Zn2Co15Lu2 in R-3m, rhombohedral was studied in DFT-r2SCAN, where its theoretical bandgap equals 0.0 eV.
NdLiSeS in R3m, rhombohedral was studied in DFT-HSE06 (remark: 4f levels left out), where its theoretical bandgap equals 2.4 eV.
AgHgAsS3 in Cc was studied in DD-RSH-CAM with spin-orbit coupling, where its theoretical bandgap equals 2.2 eV. In the lab, AgHgAsS3 (Cc) shows a band gap of 1.9 eV (powder).
Within DFT-PBE, Nb2MnO6 in R3, rhombohedral is found to have a theoretical bandgap of 1.3 eV.
IrRh4Mn4Sb in R3m, rhombohedral was studied in r2SCAN+rVV10, where its theoretical bandgap equals 0.0 eV.
Within DFT-r2SCAN, Pt2Ir7Ca2B6 in C222, orthorhombic is found to have a theoretical bandgap of 0.0 eV.
WVNaO6 in P-1, triclinic was studied in DFT-HSE06, where its theoretical bandgap equals 4.5 eV.
Within DFT-r2SCAN, AlTlLiF5 in Cc, monoclinic is found to have a theoretical bandgap of 5.0 eV.
Within DFT-HSE06, CuBiS2 in R-3m, rhombohedral is found to have a theoretical bandgap of 1.1 eV. Measurements on CuBiS2 (Pnma) find a band gap of 1.65 eV (approximate value).
Within DFT-HSE06, FeV2Se4 in Cm is found to have a theoretical bandgap of 0.7 eV.
Zr2Mn7S11 in C2/m, monoclinic was studied in r2SCAN+rVV10, where its theoretical bandgap equals 0.7 eV.
Pb2IrLu5 in Cmcm, orthorhombic was studied in DFT-r2SCAN, where its theoretical bandgap equals 0.0 eV.